Simulation summary

r²SCAN run on Sn4Ge3C (P-43m, cubic) finished: calculated band gap = 0.0 eV
rev-vdW-DF2 run on PbGe5C2 (P3m1, trigonal), external pressure of 1 GPa finished: calculated band gap = 0.0 eV
LAK run on SnPbGe2 (P-4m2, tetragonal) finished: calculated band gap = 0.0 eV
r²SCAN run on NaSb (P4/mmm) finished: calculated band gap = 0.0 eV [expt.: NaSb (P21/c): band gap 0.82 eV]
mBJ run on SrPbTi2O6 (I4mm) finished: calculated band gap = 2.7 eV [expt.: Pb0.5Sr0.5TiO3 (alloy): optical gap 3.55 eV (film)]
LDA run on Cs2DyCuCl6 (Fm-3m) finished: calculated band gap = 0.0 eV
HSE06 run on SiGe (P3m1, trigonal), -2% strain applied along the [0001] axis finished: calculated band gap = 0.9 eV [expt.: Si0.5Ge0.5 (alloy, amorphous): optical gap 1.45 eV (film, hydrogenated a-Si,Ge:H, about 50 at.% Ge, glow discharge, Tauc plot)]
PBE run on SnC2Si9 (P3, trigonal), +1% (0001) biaxial strain finished: calculated band gap = 0.6 eV
SCAN run on GeP, sheet finished: calculated band gap = 1.9 eV
PBEsol run on tetragonal PbTiO3 (P4mm, tetragonal) finished: calculated band gap = 1.6 eV
PBEsol run on SnWO5 (Pmn21, orthorhombic) finished: calculated band gap = 0.7 eV
AM05 run on Mg6S4SeTe (P3m1, trigonal) finished: calculated band gap = 1.3 eV
PBEsol run on Ba2MgB6O12 (R-3, rhombohedral) finished: calculated band gap = 5.1 eV [expt.: optical gap 6.97 eV (single crystal, UV transmission cut-off)]
PBE run on GeInSb3Te7 (P3m1, trigonal), with the lattice vectors of GeBiSb3Te7 finished: calculated band gap = 0.0 eV
PBE+D3(BJ) run on Bi2Te3 (R-3m, rhombohedral) finished: calculated band gap = 0.3 eV [expt.: band gap 0.13 eV (trigonal)]
PBE+D3 run on RbAlO2 (Fd-3m, cubic), +0.8% (111) biaxial strain finished: calculated band gap = 3.3 eV
PBE+D3(BJ) run on TaMoS2Se2 (P-6m2, hexagonal), -1.2% (0001) biaxial strain finished: calculated band gap = 0.0 eV
PBE run on KTaO3 (Pm-3m, cubic) finished: calculated band gap = 2.2 eV [expt.: band gap 3.6 eV (powder, diffuse reflectance absorption spectroscopy)]
GW (G₀W₀@LDA) run on Ga3P2As (P3m1, trigonal) finished: calculated band gap = 1.7 eV
HSE06@PBE run on In2SeS (Pm, monoclinic), -2.4% (001) biaxial strain finished: calculated band gap = 1.6 eV
GW (G₀W₀@PBE) run on Ga3AlN4 (Pm), -0.75% biaxial strain in the (001) plane finished: calculated band gap = 3.7 eV [expt.: Al0.25Ga0.75N (alloy, amorphous): optical gap 4.1 eV (film, from transmission cutoff near 300 nm, UV-visible transmission)]
r²SCAN run on HfSnCl6 (P312), at 3 GPa finished: calculated band gap = 2.9 eV
LDA run on W3MoO12 (I4mm, tetragonal), external pressure of 6 GPa finished: calculated band gap = 0.3 eV
HSE06@PBE run on diamond cubic Si (Fd-3m, cubic) finished: calculated band gap = 1.1 eV [expt.: band gap 1.12 eV (diamond structure)]
RPBE run on K2TeBr3I3 (R3m, rhombohedral) finished: calculated band gap = 1.6 eV
optB88-vdW run on GeSb2SeTe3, sheet, in-plane εxx = εyy = +1% finished: calculated band gap = 0.5 eV
PBE+D4 run on AlBAs2 (Amm2, orthorhombic) finished: calculated band gap = 0.0 eV
PBE run on Ta3NbC4 (Pmm2, orthorhombic), +1.5% uniaxial deformation along [001], cell otherwise fixed finished: calculated band gap = 0.0 eV
TPSS run on PtNi3Al4 (P4/mmm, tetragonal) finished: calculated band gap = 0.0 eV
PBE+U run on Mg2SnTiO6 (P4/mmm, tetragonal) finished: calculated band gap = 0.9 eV
PW91 run on hexagonal GaN, with the lattice vectors of AlN finished: calculated band gap = 2.4 eV [expt.: unstrained GaN (hexagonal, P63mc): band gap 3.44 eV (298 K)]
LDA run on SnGeSi2O8 (Pmmm, orthorhombic) finished: calculated band gap = 2.0 eV